L12 PtNi3 [Pm-3m] (-1% biaxial strain in the (111) plane) was studied in TM, where its atomic volume equals 11.6 Å3/atom.

MgLa<sub>3</sub>Ru [Pm-3m] (+1% biaxial strain in the (001) plane, other dimensions held) was studied in MS1, where its N(E) within ~0.2 eV of E<sub>F</sub> equals 0.920 states/eV per atom, its strain-induced change in total energy equals 1.820 meV per atom and its mean in-plane stress σ<sub>∥</sub> (positive = tensile) equals 0.968 GPa.

Hf<sub>2</sub>SSe<sub>3</sub> [Fmm2] was studied in rVV10, where its N(E) within ~0.2 eV of E<sub>F</sub> equals 0.512 states/eV per atom, its Hill shear modulus equals 31.48 GPa, its VRH-averaged elastic modulus E equals 83.87 GPa and its polycrystalline Poisson's ratio ν (Hill average) equals 0.332.

In7AlSb8 [Amm2] (-2% uniaxial strain along [010]) was studied in PET-OMat-S (machine-learned potential), where its atomic volume equals 35.4 Å3/atom.

Within DFT (PBEsol), Zr2Si [Pnma] (+2.4% biaxial strain in the (001) plane) is found to have an atomic volume of 19.7 Å3/atom. Experiment gives unstrained Zr2Si (I4/mcm) a volume of 19.29 Å³/atom (diffraction).

Within r²SCAN+SOC, Fe<sub>5</sub>Si [C2/m] (spins ferromagnetic) is found to have a N(E) within ~0.2 eV of E<sub>F</sub> of 0.535 states/eV per atom, a maximum spin magnetic moment on a single atom of 2.707 μB and a largest absolute orbital contribution to an atom's magnetic moment of 0.058 μB.

Within PET-OMat-S (machine-learned potential), Mo<sub>2</sub>FeTe<sub>4</sub> [P-1] is found to have a compression modulus of 38 GPa.

Within hybrid DFT (HSE06), La<sub>2</sub>TiZnAs<sub>2</sub>O<sub>2</sub> [P-4m2] (on the lattice of La2TiZnSb2O2) is found to have a N(E) within ~0.2 eV of E<sub>F</sub> of 0.411 states/eV per atom.

R-diniobium pentoxide [C2/m] (+2% biaxial strain in the (010) plane) was studied in revPBE0, where its theoretical minimum direct band gap equals 5.225 eV. Experimentally, unstrained Nb2O5 (orthorhombic T-phase, Pbam) has a band gap of 3.42 eV (powder, UV-vis spectroscopy).

manganous oxide (MnO) [Cm] (at 2 GPa) was studied in DFT (r2SCAN), where its magnetic moment per atom equals 0.00 μB per atom.

HgSiSe [P2<sub>1</sub>/m] was studied in DFT (r2SCAN) (remark: doubtful), where its n at 589 nm equals 3.123 and its absorption index k at 589 nm equals 4.071.

Within DFT (r2SCAN), V2CrN [P63/mmc] is found to have a calculated density of 6.446 g/cc, an average distance from each atom to its closest neighbor of 2.142 angstrom, an a of 2.790 angstrom, a cell length c of 12.83 angstrom and a mean distance between the vanadium site and the 3 closest atoms of 1.990 angstrom.

NbW<sub>3</sub>Se<sub>7</sub>Te [P3m1] (+3% uniaxial strain along [1-100], other dimensions held) was studied in HSE06+D3(BJ), where its theoretical bandgap energy equals 0.00 eV.

Within rSCAN, Hg<sub>2</sub>Pt<sub>2</sub>Ga [Immm] (remark: doubtful: it includes the strain energy of another functional's geometry) is found to have a formation energy from the elements of -0.24 eV atom⁻¹.

Within DFT (r2SCAN), CsCl-type lead monoselenide (at 6 GPa) is found to have a theoretical bandgap energy of 0.00 eV. Experimentally, PbSe (phase not stated) at ambient pressure has a band gap of 0.27 eV (bulk).

Within PBEsol+DMFT, Mn<sub>3</sub>P [Cmcm] (-2.4% uniaxial strain along [010], other dimensions held) is found to have a theoretical bandgap energy of 0.00 eV. In the lab, unstrained Mn3P (I-4) shows a band gap of 0 eV (a metal, no gap).